Simulation summary

Ni3ZnC (Pm-3m) by DFT-HSE06 → electronic DOS in a window of about ±0.2 eV centered on the Fermi energy 0.590 states/eV per atom
VRu2Zn (P4/mmm), under 12 GPa by DFT-HSE06 → lowest zone-centre optic mode frequency (negative when imaginary) 125.1 cm^-1
Ca4Cl5F3 (Pm) by r2SCAN+D3(BJ)-ATM → one-third of the trace of the high-frequency dielectric tensor 2.843, directionally averaged long-wavelength refractive index 1.686
ZrWCoSi2 (I-4m2), -3% biaxial strain in the (110) plane by DFT-r2SCAN → V/N 15 Å³/atom
InGaZnO4 (R3m), (0001)-plane biaxial strain: -3% by vdW-DF3-opt2 → strain energy Es 21.08 meV per atom, mean in-plane stress (negative in compression) -9.470 GPa
RbScO2 (I-42d) by MACE-MPA-0 (machine-learned potential) → V/N 20 Å³/atom [observed: RbScO2 (P63/mmc): volume 14.63 Å³/atom (diffraction)]
BaSrFe2O6 (Fm-3m) by PET-OMat-S (machine-learned potential) → shear modulus (VRH average) 80.55 GPa, VRH-averaged elastic modulus E 197.4 GPa, frequency of the highest optical mode at Γ in the computed cell 465.4 cm^-1, ΔH_mix relative to BaFeO3 (Pm-3m) and SrFeO3 (Pm-3m) 10.09 meV per atom, ν (Hill average) 0.225, polycrystalline longitudinal sound velocity 6.288 km s⁻¹
ordered Ta1.5Nb0.5Mo (P4/mmm) by PET-OMat-S (machine-learned potential) → lowest zone-centre optic mode frequency (negative when imaginary) 60.99 cm^-1